GaAlMg6 (P4/mmm, tetragonal) was studied in LAK, where its average volume per atom equals 20.4 Å³/atom.

Hg3ZnSTe3 (R3m) was studied in HISS, where its average volume per atom equals 30.5 Å³/atom.

PdIrSi2 (Pmc21, orthorhombic) was studied in hybrid DFT (HSE06), where its average volume per atom equals 14.4 Å³/atom.

Pd2WNb (Pmmm, orthorhombic) was studied in AM05, where its average volume per atom equals 15.2 Å³/atom.

Within DFT (r2SCAN), Ru3TaGe2 (P4/mmm, tetragonal) (under uniaxial strain of -1.6% in the [001] direction) is found to have an average volume per atom of 14.2 Å³/atom.

ZrCo2Ge2 (I4/mmm, tetragonal) (+0.8% biaxial strain parallel to (110)) was studied in PET-OMat-S (machine-learned potential), where its average volume per atom equals 14.9 Å³/atom.

Within vdW-DF, BiInCl6 (P312, trigonal) is found to have an average volume per atom of 30.0 Å³/atom.

Within PET-OMAD-S (machine-learned potential), LaTeCl (P4/nmm, tetragonal) is found to have an average volume per atom of 28.1 Å³/atom.

Sn4AuIr (P4/mmm, tetragonal) was studied in DFT (r2SCAN), where its average volume per atom equals 23.2 Å³/atom.

Within DFT (PBEsol), PtIr2Ti3 (P4/mmm, tetragonal) (+2.4% biaxial strain parallel to (001)) is found to have an average volume per atom of 15.1 Å³/atom.

AlGaTe2Se (Cm, monoclinic) was studied in DFT (PBEsol), where its average volume per atom equals 28.7 Å³/atom.

BiSrBaI (R3m, rhombohedral) was studied in DFT (PBEsol), where its average volume per atom equals 42.1 Å³/atom.

Within HISS, ScSeO (Cmce, orthorhombic) is found to have an average volume per atom of 15.3 Å³/atom.

Within DFT (PBEsol), Al5GaSb6 (P-4m2, tetragonal) is found to have an average volume per atom of 29.2 Å³/atom.

ScGeTe (P4/nmm, tetragonal) was studied in DFT (PBEsol), where its average volume per atom equals 21.3 Å³/atom.

Within hybrid DFT (HSE06), Cu4Pt (I4/m, tetragonal) is found to have an average volume per atom of 12.7 Å³/atom.

Measurements on unstrained TiPbO3 (P4mm) find a volume of 12.67 Å³/atom (158 K, diffraction). Within PET-OMAD-S (machine-learned potential), TiPbO3 (P21/m, monoclinic) (-3% biaxial strain parallel to (100)) is found to have an average volume per atom of 14.8 Å³/atom.

NiRuMo2 (Pmmm, orthorhombic) was studied in TM, where its average volume per atom equals 13.8 Å³/atom.

Ca5As7P (Cm, monoclinic) was studied in PET-OMAD-S+D3(BJ) (machine-learned potential), where its average volume per atom equals 23.0 Å³/atom.

Al2Ti6N (Fm-3m, cubic) was studied in hybrid DFT (HSE06), where its average volume per atom equals 14.9 Å³/atom.

CuCaTeF (P4/nmm, tetragonal) (-1.5% biaxial strain parallel to (001)) was studied in DFT (r2SCAN), where its average volume per atom equals 18.6 Å³/atom.

As measured, SiC (P63mc) has a volume of 10.36 Å³/atom (6-layer polytype, diffraction). 6H-SiC (P63mc) was studied in DFT (PBEsol), where its average volume per atom equals 10.4 Å³/atom.

RaS2 (C2/c, monoclinic) (-1.6% biaxial strain parallel to (001)) was studied in HISS, where its average volume per atom equals 31.2 Å³/atom.

Within MACE-MPA-0 (machine-learned potential), FeGaCu2Te4 (I-4, tetragonal) is found to have an average volume per atom of 27.7 Å³/atom.